Calculated properties

crystal & symmetry & system & observed & method & remark & result \\
\hline
V$_3$Fe$_4$ & I4/mmm, tetragonal & - & - & PBEsol & doubtful & volume 11.6 Å³/atom \\
Ag3VSe4 & P-43m & - & - & PBEsol & - & lattice parameter along the a axis 6.040 Å; calculated density 5.204 g/cm3; mean nearest-neighbour distance 2.446 Å \\
ordered Cu$_3$Sn$_{0.5}$Ge$_{0.5}$ & P4/mmm, tetragonal & - & - & HSE06 & - & electronic DOS in a window of about ±0.2 eV centered on the Fermi energy 0.227 states/eV per atom \\
Cu$_2$Al & I4/mmm, tetragonal & on the lattice of Ni2Al & - & WC & - & electronic DOS in a window of about ±0.2 eV centered on the Fermi energy 0.230 states/eV per atom; Fermi-surface average of v$_F$ 11.22 10⁵ m/s \\
ZrPd2Ge3 & I4/mmm & - & - & BEEF-vdW & - & electronic DOS in a window of about ±0.4 eV centered on the Fermi energy 0.387 states/eV per atom \\
Sn$_4$Si$_3$ & R3m, rhombohedral & +2% biaxial strain in the (0001) plane & - & PBEsol & - & electronic DOS in a window of about ±0.4 eV centered on the Fermi energy 0.112 states/eV per atom; E(ε) − E(0) 7.483 meV per atom; mean in-plane normal stress in the tension-positive convention 2.101 GPa \\
InSb$_3$Al$_4$N$_8$ & R3m, rhombohedral & - & - & LDA & - & electronic DOS in a window of about ±0.4 eV centered on the Fermi energy 0.253 states/eV per atom \\
Ba$_3$SnO$_5$ & P$\bar{4}$3m, cubic & - & - & MACE-MPA-0 (machine-learned potential) & doubtful: the cell is unstable against strain in DFT & bulk modulus B$_0$ 66 GPa \\
C14H14Br2N2OZn & P-1 & - & - & r2SCAN+D3(BJ) & doubtful: the cell isn't fully relaxed & calculated E$_g$ 2.14 eV \\
HfScRu & Pmmm, orthorhombic & +1.5% uniaxial strain along [010] & - & r²SCAN & - & volume 18.8 Å³/atom \\
Fe$_9$Al$_2$Ga & C2/m, monoclinic & Immm order & - & HSE06 & doubtful: the cells may be in different spin or electronic states, so their differences needn't come from the stated change & electronic DOS in a window of about ±0.4 eV centered on the Fermi energy 0.382 states/eV per atom; spin polarisation of the electronic states near the Fermi level -40.96 %; largest single-site spin moment (m$_{max}$) 2.945 Bohr magnetons \\
Sr2RhAl & R3m & - & - & HSE06 & - & ΔH$_f$ -0.51 eV/atom \\
Mn$_2$Ni$_3$Au$_3$ & Pmmm, orthorhombic & - & - & r²SCAN & without LO-TO splitting & highest-frequency Γ mode without LO–TO splitting 232 cm⁻¹ \\
V2Pd3 & I4/mmm & - & - & MEAM (force field) & - & lowest optical phonon frequency at Γ (imaginary shown as negative) 101.0 cm⁻¹ \\
LiZn$_2$AlSe$_4$ & I$\bar{4}$, tetragonal & - & - & LDA & - & calculated lowest direct bandgap 1.800 eV \\
RbCd4P2Sb & R-3m & - & - & mBEEF & - & volume 27.7 Å³/atom \\
MnFe$_2$Si$_3$ & Cmmm, orthorhombic & - & - & r²SCAN & - & electronic DOS in a window of about ±0.2 eV centered on the Fermi energy 0.428 states/eV per atom; spin polarisation of the electronic states near the Fermi level -41.67 %; largest single-site spin moment (m$_{max}$) 2.067 Bohr magnetons; orbital magnetic moment of the most magnetic element 0.011 Bohr magnetons \\
SnBr$_2$ & Pnma, orthorhombic & +3% uniaxial strain along [001], other dimensions held & unstrained SnBr2 (Pnma): band gap 3.4 eV (powder, 300 K, diffuse reflectance) & rev-vdW-DF2 & - & calculated E$_g$ 2.38 eV \\
α-TiCl$_3$ & - & - & - & TPSS & - & largest single-site spin moment (m$_{max}$) 0.836 Bohr magnetons \\
NaHCl$_2$ & Pnnm, orthorhombic & +1.5% uniaxial strain along [010] & - & LDA & - & harmonic mean of the directional hole effective masses 1.369 mₑ \\
Hf2Nb2WC5 & R3m & - & - & rev-vdW-DF2 & - & electronic DOS in a window of about ±0.2 eV centered on the Fermi energy 0.269 states/eV per atom \\
SrHfFe4Ge4 & C2/m & - & - & SCAN & - & electronic DOS in a window of about ±0.2 eV centered on the Fermi energy 0.539 states/eV per atom; spin polarisation of the electronic states near the Fermi level -21.61 %; largest single-site spin moment (m$_{max}$) 2.431 Bohr magnetons \\
TiNi$_3$Ge$_2$ & P6$_3$/mmc, hexagonal & -0.8% uniaxial strain along [0001] & - & PBEsol & - & electronic DOS in a window of about ±0.4 eV centered on the Fermi energy 0.698 states/eV per atom; E(ε) − E(0) 0.614 meV per atom; axial stress under uniaxial loading (tensile positive) -1.824 GPa \\
Bi$_2$AlS$_4$I & C2/m, monoclinic & - & - & HSE06 & - & calculated E$_g$ 2.30 eV \\